DFT results

C52H62Si2 [P-1], at 1.5 GPa by r2SCAN+D3(BJ) -> lattice constant a 7.250 Å, lattice constant b 7.817 Å, density 1.289 g/cm³, mean distance to the nearest neighbour 1.148 Å, shortest distance from Si to its first shell of neighbours 1.815 Å, longest distance from Si to its first shell of neighbours 1.888 Å [expt.: C52H62Si2 (P-1): a = 7.7, b = 8.246, c = 17.916 Å (single crystal, 123 K, single-crystal X-ray diffraction, on the paper's own axes)]